First-principles data

MACE-MPA-0 (machine-learned potential) predicts that CuNb$_{3}$O$_{8}$ [C2/c] has a softest optical mode frequency at q = 0 (negative if unstable) of 67.28 cm⁻¹.

r2SCAN+D3(BJ) gives HfSnPtSe$_{6}$ [R3] (biaxial ε$_{∥}$ = -2.4%, (0001) plane) a calculated band gap of 0.99 eV.

HSE06 gives TiRuIrGa [F-43m] (remark: doubtful: it includes the strain energy of another functional's geometry) a ΔH$_{f}$ of -1.07 eV per atom.

HSE06 gives YMgAl$_{4}$ [F-43m] (remark: without LO-TO splitting) a maximum zone-center phonon frequency (no LO-TO splitting) of 394 cm⁻¹.

r2SCAN predicts that In$_{5}$P$_{4}$Sb [I-4] (remark: without LO-TO splitting) has a maximum zone-center phonon frequency (no LO-TO splitting) of 332 cm⁻¹.

PBEsol+D3(BJ) gives post-perovskite calcium stannate a calculated band gap of 2.68 eV. In experiments on CaSnO3 (Pnma), the optical gap is 4.44 eV (at an unstated temperature).

PBEsol gives Ba$_{2}$MgH$_{6}$ [Fm-3m] a ΔH$_{f}$ of -0.49 eV per atom.

PBEsol gives GaSc4N5 [Imm2] a static dielectric constant ε$_{0}$ of 12.8.

TM predicts that aluminum monotelluride (AlTe) [Fm-3m] has a density of states N(E) averaged over approximately E$_{F}$ ± 0.2 eV of 0.446 states/eV per atom and a Fermi-surface average of v$_{F}$ of 9.703 10⁵ m/s.

r2SCAN+D4 gives Cs$_{3}$RbAuI$_{2}$Cl [Pm] a calculated band gap of 3.72 eV.

PET-OMat-S (machine-learned potential) gives AgHg2BTe4 [I-4] a single-crystal elastic constant C44 of 22.22 GPa, a ν$_{H}$ of 0.331, a v$_{L}$ (polycrystal) of 3.010 km s⁻¹, a speed of sound (shear waves, polycrystal) of 1.513 km s⁻¹ and a Debye characteristic temperature from elastic data of 161.6 K.

PET-OMAD-S (machine-learned potential) predicts that Hg4S3Te [P3m1] (remark: without LO-TO splitting) has a maximum zone-center phonon frequency (no LO-TO splitting) of 280 cm⁻¹.

N12-SX predicts that MoN$_{2}$F$_{4}$ [P-1] (under an applied pressure of 4 GPa) has a calculated band gap of 1.94 eV.

r2SCAN predicts that Mg$_{3}$Zn$_{2}$O$_{5}$ [Immm] (under an applied pressure of 4 GPa) has an isotropic average of the lattice thermal conductivity tensor at 300 K of 16.54 W/m-K and a mean phonon thermal conductivity κ$_{ph}$ at 300 K, excluding phonon-isotope scattering of 16.93 W/m-K.

PET-OMat-S (machine-learned potential) gives PdGa [Pm-3m] a V/N of 15.1 A^3/atom. In the lab, PdGa (P213) shows a volume of 14.68 Å³/atom (295 K, diffraction).

PET-OMAD-S (machine-learned potential) gives strontium nitride bromide (Sr$_{2}$NBr) [R-3m] a V/N of 23.7 A^3/atom. In the lab, it shows a volume of 24.37 Å³/atom (diffraction).

HSE06 predicts that TiNbAu [P-3m1] has a density of states N(E) averaged over approximately E$_{F}$ ± 0.2 eV of 0.383 states/eV per atom.

rMS-RPBEl gives KBe$_{2}$BO$_{3}$F$_{2}$ [R32] (biaxial ε$_{∥}$ = -2.25%, (10-10) plane) a calculated band gap of 6.79 eV. When unstrained KBe2BO3F2 (R32) is measured, the optical gap is 8.43 eV (UV absorption edge).

SevenNet-0 (machine-learned potential) predicts that CaPbSeO$_{6}$ [P312] has a ΔH$_{f}$ of -1.27 eV per atom.

vdW-DF-C09 predicts that ZnAl$_{2}$SeTe$_{3}$ [P1] has a V/N of 28.8 A^3/atom.

LDA gives Ba3LaY3O9 [R3] a ΔH$_{f}$ of -3.54 eV per atom.

PBEsol gives Y$_{2}$Pt$_{2}$Ni [Immm] a ΔH$_{f}$ of -0.92 eV per atom.

PBEsol predicts that KRbRuS$_{2}$Cl$_{4}$ [I-4m2] (remark: doubtful) has a one-third of the trace of the high-frequency dielectric tensor of 8.910 and a zero-frequency electronic refractive index (directional average) of 2.985.

vdW-DF-cx gives NaLi$_{3}$B$_{2}$F$_{10}$ [C2/m] (remark: doubtful: the cell and its end members may not have kept one structure) a mixing enthalpy with respect to I41/amd Li$_{2}$BF$_{5}$ and I41/amd Na$_{2}$BF$_{5}$ of 0.552 meV per atom.